First-principles data

monoclinic SnTiSi2O7 (C2, #5) was studied in SevenNet-0 (machine-learned potential), where its average volume per atom equals 12 Å3/atom.
tetragonal ordered Mg0.5Cd0.5S (I-42d, #122) was studied in optPBE-vdW, where its E_f equals -1.2 eV per atom.
TiAgNiAl (F-43m) was studied in BEEF-vdW, where its elastic stiffness c44 equals 67.04 GPa, its ħω_p (directional average) equals 3.143 eV, its direction-averaged resistivity scaling figure of merit (ρ0λ) equals 16.63 10⁻¹⁶ Ω m² and its Voigt-Reuss-Hill Poisson ratio ν_VRH equals 0.377.
Within SCAN, CSi3 (P2/m) is found to have a DOS near EF (about ±0.2 eV) of 0.176 states/eV per atom.
cubic Ba2InPO6 (Fm-3m, #225) was studied in DFT-HSE06, where its lowest optical-branch frequency at the BZ center (negative for an imaginary mode) equals 142.5 cm^-1.
Within DFT-HSE06, tetragonal KHI2 (I4/mcm, #140) ((001) in-plane biaxial strain of +1.5%) is found to have an average volume per atom of 37 Å3/atom.
Within SCAN+rVV10, orthorhombic S (Cmcm, #63) (at a pressure of 8 GPa) is found to have an average volume per atom of 19 Å3/atom. Measurements on S (Fddd) at ambient pressure find a volume of 25.52 Å³/atom (diffraction).
monoclinic TeBr3 (Cm, #8) (at a pressure of 1 GPa) was studied in rVV10, where its lowest optical-branch frequency at the BZ center (negative for an imaginary mode) equals 36.45 cm^-1.
Within rev-vdW-DF2, orthorhombic Ca2Rh3Pt2B4 (Fmmm, #69) is found to have an average volume per atom of 14 Å3/atom.
Within DFT-PBEsol, rhombohedral Zn2InN (R-3m, #166) (remark: doubtful) is found to have an unscreened plasma frequency along c of 4.141 eV and a ρ0λ along c of 15.56 10⁻¹⁶ Ω m².
RbNaLiP (R3m) was studied in DFT-r2SCAN, where its E_f equals -0.5 eV per atom.
gamma-TiAl (P4/mmm, #123) was studied in HSEsol, where its DOS near EF (about ±0.2 eV) equals 0.550 states/eV per atom and its ⟨vF⟩ equals 5.459 10⁵ m/s.
monoclinic Pb3O4 (P21/c, #14) (at the lattice parameters of Sn3O4) was studied in rVV10, where its theoretical band gap Eg equals 1.8 eV. Measurements on unstrained Pb3O4 (P42/mbc) find a band gap of 2.1 eV (powder, optical).
monoclinic RbPBr6 (C2/m, #12) ((001) in-plane biaxial strain of +3%) was studied in rev-vdW-DF2, where its theoretical band gap Eg equals 0.0 eV.
tetragonal EuAgSn3 (I4mm, #107) was studied in DFT-r2SCAN, where its magnetization M equals 1.4 μB per atom.
Within DFT-r2SCAN, cubic MgTiIrGa (F-43m, #216) is found to have a direction-averaged hole mass mh (harmonic mean) of 0.678 m₀.